Simulation summary

[mBJ] orthorhombic MgSiN2: electron effective mass = 0.38 m₀
[DFT (LDA)] rhombohedral ordered AlP0.5As0.5 (R3m, no. 160), pressure: 8 GPa: electron effective mass = 0.30 m₀
[DFT (PBEsol)] In3AlN4 (Pm), -1% uniaxial strain along [100]: electron effective mass = 0.07 m₀
[rev-vdW-DF2] hexagonal InB5N6 (P-62m, no. 189), pressure: 6 GPa: electron effective mass = 0.28 m₀
[PBE+D3(BJ)] trigonal ordered AlSe0.75S0.25 (P3m1, no. 156): electron effective mass = 0.69 m₀
[DFT (PBEsol)] InAl4N5 (R3m): electron effective mass = 0.28 m₀
[DFT (r2SCAN)] Rb2PtC2 (P-3m1): electron effective mass = 0.30 m₀
[DFT (PBE)] monoclinic W2MoS5Se (Cm, no. 8) (remark: doubtful): electron effective mass = 0.57 m₀
[DFT (PBEsol)] monoclinic LuScSi2S7 (C2, no. 5), pressure: 8 GPa: electron effective mass = 0.67 m₀
[DFT (PBEsol)] orthorhombic TlPbI3 (Cmcm, no. 63), shear strain of +3% between the [001] and [100] directions: electron effective mass = 0.35 m₀
[DFT (r2SCAN)] monoclinic InGa2AlO6 (Cm, no. 8): electron effective mass = 0.26 m₀
[DFT (PBE)] trigonal ordered ZnS0.5Se0.5 (P3m1, no. 156): electron effective mass = 0.13 m₀
[DFT (LDA)] vacancy-ordered double perovskite K2PtBr6 (Fm-3m, no. 225): electron effective mass = 0.47 m₀
[DFT (LDA)] AlB7N8 (Cm), at 1 GPa (remark: doubtful): electron effective mass = 1.02 m₀
[DFT (LDA)] rhombohedral ScGa2AlO6 (R3, no. 146): electron effective mass = 0.39 m₀
[PBE+D3(BJ)] rhombohedral BiSbSTe2 (R3m, no. 160): electron effective mass = 0.22 m₀
[DFT (PBE)] trigonal Sn2GeSeTe2 (P3m1, no. 156): electron effective mass = 0.39 m₀
[RPBE] γ-TaNO, -0.8% axial strain in the [100] direction: electron effective mass = 1.10 m₀
[PBE+D3(BJ)] trigonal ordered WSe1.5Te0.5 (P-3m1, no. 164), P-3m1 ordered phase, 24% dissimilar pairs: electron effective mass = 0.49 m₀
[DFT (LDA)] beta-BiI (C2/m, no. 12), (100) biaxial strain, ε = +2.4% (remark: doubtful: the gap is so narrow that the bands may be inverted): electron effective mass = 0.10 m₀; vs experimental value: BiI (C2/m): electron mass 0.15 m_e (2.6e+18 carriers per cm³, in the basal plane, Shubnikov-de Haas cyclotron mass)
[DFT (PBE)] rhombohedral LaYAl2O6 (R32, no. 155), +2% biaxial strain in (0001), no Poisson relaxation: electron effective mass = 1.50 m₀
[DFT (r2SCAN)] rhombohedral Cs4BiNbCl12 (R-3m, no. 166) (remark: doubtful): electron effective mass = 4.82 m₀
[r2SCAN+D3(BJ)] orthorhombic Sn2SiGeO8 (Pmmm, no. 47), -0.5% axial strain in the [100] direction: electron effective mass = 0.26 m₀
[r2SCAN+D3(BJ)-ATM] spinel Y2CdS4 (Fd-3m, no. 227), pressure: 1 GPa: electron effective mass = 0.26 m₀